According to GGA-PBEsol, orthorhombic ScZnSn(010) (Pnma, #62) (8.6 Å slab) has a density of states within about 0.2 eV of the Fermi energy of 0.662 states/eV per atom.
At the vdW-DF3-opt2 level, trigonal HgAs₂(11-20) (P-3m1, #164) (7.4 Å slab) shows an electron affinity (EA) of 4.15 eV.
At the r²SCAN level, neutral antisite Au on the Ni sublattice in tetragonal Ca₂NiAuN (P4/mmm, #123) (cell size N_atoms = 30) shows a density of states within about 0.4 eV of the Fermi energy of 0.472 states/eV per atom.
According to r²SCAN+D3(BJ), a Zr atom occupying a Bi lattice site (3-fold site) in smirnite (Bi₂TeO₅) (substitution level 1/8) has a lattice parameter a of 11.16 Å, a b-axis length of 16.25 Å, a unit-cell parameter c of 5.484 Å, a mean dopant–neighbour distance over the 3 closest atoms of 2.078 Å and a lattice volume change on a per-atom basis of -5.133 %.
At the LDA level, a sheet of TiCl2 (Fmm2) (4 layers) shows an electron affinity (EA) of 3.60 eV.
According to HSE, a neutral Ag monovacancy (12-fold site) in tetragonal MgAg₅Zn (P4/mmm, #123) (28-atom supercell, referenced to the pure elements) (remark: doubtful: it includes the strain energy of another functional's geometry) has a defect formation enthalpy ΔHf of 0.83 eV.
At the HSE level, an Au atom occupying a Co lattice site in PtCoO₂ delafossite (substitution level 1/7) shows a density of states within about 0.4 eV of the Fermi energy of 0.083 states/eV per atom, a near-EF spin polarization of -1.41 %, a net spin magnetic moment per cell of 2.035 μB and a highest spin moment of any atom of 0.912 μB.
According to r²SCAN, orthorhombic CaMgC₃ (Pmn2₁, #31) (remark: doubtful: the cell and its end members may not have kept one structure) has an enthalpy of mixing ΔH_mix from the Pnnm end members Mg₂C₃ and Ca₂C₃ of 27 meV/atom.
At the SCAN level, neutral antisite S on the Se sublattice in cubic ordered YSe₀.₇₅S₀.₂₅ (Pm-3m, #221) (32-atom supercell, referenced to the pure elements) (remark: doubtful: it includes the strain energy of another functional's geometry) shows a defect formation enthalpy ΔHf of -0.66 eV.
At the HSE level, orthorhombic Y₄As₂PSb (Cmmm, #65) (remark: doubtful: it includes the strain energy of another functional's geometry) shows an enthalpy of mixing ΔH_mix from the Cmmm end members Y₄As₃Sb and Y₄P₃Sb of -8.067 meV/atom.
At the HSE level, a (001)-cut slab of Ti₂Nb (with a thickness of about 13 Å) shows a calculated band gap of 0.00 eV.
According to LDA, a neutral O monovacancy (1-fold site) in rhombohedral CaNi₂P₂O₈ (R-3, #148) (52-atom supercell, referenced to the pure elements) (remark: doubtful: it includes the strain energy of another functional's geometry) has a defect formation enthalpy ΔHf of 4.28 eV.
At the GGA-PBEsol level, orthorhombic ordered W₀.₅Mo₀.₅(010) (Cmme, #67) (8.9 Å slab) shows a surface energy σ of 3.32 J/m2.
According to PET-OMat-S (machine-learned potential), orthorhombic V₁₁Co (Immm, #71) has a formation energy per atom of -0.06 eV per atom.
At the r²SCAN level, a neutral Ga monovacancy (6-fold site) in rhombohedral Y₃Cu₂Ga₇ (R-3m, #166) (cell size N_atoms = 48) shows an average outward breathing displacement of the defect's nearest neighbours of -0.142 Å and a maximum host-atom displacement of 0.149 Å.
At the PET-MAD-S 1.6 (machine-learned potential) level, monoclinic Pd₆CuGa₅(001) (P2/m, #10) (18.4 Å slab) shows a surface energy σ of 1.20 J/m2.
According to HSE06+D3, an isolated sheet of monoclinic Hf₃Zr₂S₉Te (Cm, #8) (1L nanosheet) has a cleavage energy of 0.23 J/m2.
At the r²SCAN level, a neutral Ni monovacancy (12-fold site) in tetragonal CeNi₉Si₂ (I4₁/amd, #141) (cell size N_atoms = 24) shows a density of states within about 0.4 eV of the Fermi energy of 1.139 states/eV per atom.
At the GGA-PBEsol level, the (11-20) surface of Co2Pd3Ni2 (R3m) (3.9 Å film) shows an electron work function of 4.73 eV.
At the r²SCAN+D3(BJ) level, an isolated sheet of monoclinic PtTa₂S₂Se₄ (C2/m, #12) (1L nanosheet) shows a cleavage energy of 0.44 J/m2.
At the LDA level, tetragonal Ru₄CuAl₅ (P4/mmm, #123) (remark: doubtful: it includes the strain energy of another functional's geometry) shows a formation energy per atom of -0.58 eV per atom.
Experimentally, undoped CsAuI4O12 (C2) has a band gap of 2.6 eV. According to B3LYP, a neutral I vacancy (site 1 of 2) in CsAuI4O12 (C2) (36-atom cell) has a calculated maximum gap around the Fermi energy of 2.751 eV, a calculated E_LUMO − E_HOMO of 2.751 eV, a net spin magnetic moment per cell of 1 μB and a highest spin moment of any atom of 0.460 μB.
According to WC, a Sn atom occupying an In lattice site in monoclinic Ni₂Au₂In (C2/c, #15) (substitution level 1/6) has a density of states within about 0.4 eV of the Fermi energy of 0.666 states/eV per atom.
According to HSE, Ir4Sb3AsS4 (R3) has a calculated band gap of 2.01 eV.
According to PET-OMat-S+D3(BJ) (machine-learned potential), triclinic Cu₂In₂TeSeS₂ (P1, #1) has a polycrystalline transverse sound velocity of 1.931 km/s and a θD^el of 224.8 K.
At the r²SCAN-L level, tetragonal Sc₄MgZnGa₂ (P4/mmm, #123) (remark: doubtful: it includes the strain energy of another functional's geometry) shows an enthalpy of mixing ΔH_mix from the Fm-3m end members Sc₂ZnGa and Sc₂MgGa of -1.481 meV/atom.
At the PBEsol+D3 level, a sheet of AsSeCl (C2/m) (2 layers) shows a cleavage energy of 0.39 J/m2.
According to r²SCAN, a neutral Fr monovacancy in cubic Fr₂KRuF₆ (Fm-3m, #225) (cell size N_atoms = 30) has a net spin magnetic moment per cell of 4 μB and a highest spin moment of any atom of 0.944 μB.
According to r²SCAN, orthorhombic ordered ZnS₀.₆Se₀.₄ (Immm, #71) has a formation energy per atom of -0.60 eV per atom.
In the lab, bulk In2O3 (Ia-3) shows an optical gap of 3.7 eV (roughly, the onset of strong absorption, above a weak onset, at an unstated temperature). According to r²SCAN+D3(BJ)-ATM, rhombohedral In₂O₃(11-20) (R-3, #148) (8.3 Å slab) has a calculated direct gap Eg,dir of 1.522 eV.
According to HSE, Ti3Ge (Cmcm) has a density of states within about 0.4 eV of the Fermi energy of 0.526 states/eV per atom.
According to r²SCAN, Zr4PtCu (P4/mmm) has a density of states within about 0.4 eV of the Fermi energy of 0.672 states/eV per atom.